formula & symmetry & system & functional & remark & result & measured \\
\hline
PrCoSi3 & I4mm & - & PBE & - & average volume per atom 16.6 Å^3/atom & - \\
CsKPdH$_{2}$ & Pnma & - & r2SCAN & - & magnetic moment per atom 0.00 μ_B/atom & - \\
CuRhSe$_{2}$ & P-3m1 & - & r2SCAN+rVV10 & - & magnetic moment per atom 0.00 μ_B/atom & - \\
CuFe$_{3}$O$_{6}$ & R3 & compare: mixture & RPBE against the same mixture & - & ΔE$_{RPBE}$ vs. competing-phase mixture 21 meV per atom & - \\
SrAuGa$_{2}$Si & I4mm & - & r2SCAN & - & magnetic moment per atom 0.00 μ_B/atom & - \\
LiTlGeCl$_{4}$ & Cc & - & r2SCAN & - & crystallographic density D$_{x}$ 3.76 g/cc; cohesive energy E$_{c}$ 3.12 eV/atom & - \\
Co$_{2}$U$_{5}$O$_{12}$ & P-1 & - & r2SCAN+U & the magnetic order is undecided & magnetic moment per atom 0.00 μ_B/atom & - \\
Rb6Cu2F9 & Cm & - & PBE & - & magnetic moment per atom 0.06 μ_B/atom & - \\
Ag3Co2F7 & P-1 & - & r2SCAN+U & - & average volume per atom 13.1 Å^3/atom & - \\
Ba$_{2}$LaF$_{7}$ & P6$_{3}$/mmc & - & HSE06 & - & calculated band gap E$_{g}$ 8.21 eV & - \\
Na$_{2}$ZnSnS$_{4}$ & I-4 & - & HSE06 & - & average volume per atom 25.0 Å^3/atom & - \\
Bi$_{2}$Se$_{3}$ & Fddd & - & r2SCAN+rVV10 & - & average volume per atom 30.7 Å^3/atom & Bi2Se3 (R-3m): volume 28.38 Å³/atom (diffraction) \\